| crystal | symmetry | case | theory | remark | electron affinity [eV] | expt. |
|---|---|---|---|---|---|---|
| AsGaInN | R3m | (11$\bar{2}$0) surface plane, 7.4 Å thick | PW91 | - | 4.45 | - |
| HINaRb | P4mm | (110) surface plane, 9.2 Å thick | PBE+D3(BJ) | - | 1.48 | - |
| Ga2TeSe | R3m | sheet, 3 layers | HSE06@PBE | doubtful | 3.62 | - |
| Cu$_{3}$InO$_{2}$ | R$\bar{3}$m | (0001) surface plane, 6.5 Å thick | BLYP | - | 3.53 | - |
| GeSSe$_{5}$Sn$_{2}$ | Cm | 2D slab, 3 layers thick | r²SCAN+D3(BJ) | doubtful | 5.59 | - |
| HfO$_{4}$Si | I$\bar{4}$m2 | (100) surface plane, 3.7 Å thick | DFT-PBE | - | 3.61 | - |
| TeZn | - | (110) surface plane, 8.7 Å thick | DFT-PBE | - | 3.49 | TeZn (F-43m): electron affinity = 3.53 eV |
| KGaF4 | I-4m2 | (100) surface, 7.4 Å film | DFT-HSE06 | - | 2.92 | - |
| ordered W$_{0.5}$Mo$_{0.5}$Te$_{2}$ | - | neutral molybdenum-on-tungsten antisite defect ($\mathrm{Mo_{W}}$) in a sheet, +0.8% in-plane biaxial strain, 36-atom supercell | DFT (LDA) | - | 4.16 | - |
| Cl$_{2}$Cu$_{2}$P$_{2}$W | - | 2D slab | PW91 | doubtful | 3.77 | - |
| AlN | - | (10$\bar{1}$0) thin film, thickness ≈ 8 Å | DFT-PBE | - | 3.05 | - |
| O$_{6}$Pb$_{2}$TiZr | Amm2 | (010) surface plane, 8.0 Å thick | DFT (LDA) | - | 3.16 | - |
| Se$_{2}$Sn$_{3}$Te | Immm | (100) surface plane, 4.4 Å thick | DFT-PBE | - | 3.70 | - |
| AlAs$_{3}$GaIn | P3m1 | (11$\bar{2}$0) surface plane, 6.2 Å thick | DFT-HSE06 | - | 4.60 | - |
| ordered InTe$_{0.5}$S$_{0.5}$ | Pmn2$_{1}$ | (100) surface plane, 8.4 Å thick | DFT-PBEsol | - | 4.45 | - |
| Ga2AsSb | - | (11-20) film, about 8 Å thick ({110} on the underlying cubic axes) | DFT-r2SCAN | - | 3.89 | - |
| ZrTiN2Cl2 | Pmm2 | sheet, 3 layers | DFT-PBE | doubtful | 5.43 | - |
| Sb$_{2}$Se$_{3}$ | Pnma | 2D slab, 1 layer thick | r²SCAN+rVV10 | - | 4.32 | Sb2Se3 (Pnma): electron affinity = 4.15 eV |
| BiNi$_{2}$SbY$_{2}$ | R3m | (11$\bar{2}$0) surface plane, 9.1 Å thick | DFT-r2SCAN | - | 3.40 | - |
| alpha-MoTe$_{2}$ | - | 2D slab, 2 layers thick | DFT (LDA) | - | 4.14 | MoTe2 (P63/mmc): electron affinity = 4.14 eV (film, 5.6 nm, UPS valence edge combined with the Tauc gap) |
| tetragonal BLiO$_{2}$ | - | (110) surface plane, 6.0 Å thick | PW91 | - | 1.17 | - |
| PtS$_{2}$Se$_{2}$Sn | P2/m | 2D slab, 2 layers thick | HSE06@PBE | - | 4.56 | - |
| N$_{2}$OTi$_{2}$ | Cmc2$_{1}$ | (010) surface plane, 6.1 Å thick | DFT-PBE | - | 2.76 | - |
| GeSc$_{2}$Se$_{2}$Te$_{2}$ | Imm2 | (010) surface plane, 8.6 Å thick | optB88-vdW | - | 4.10 | - |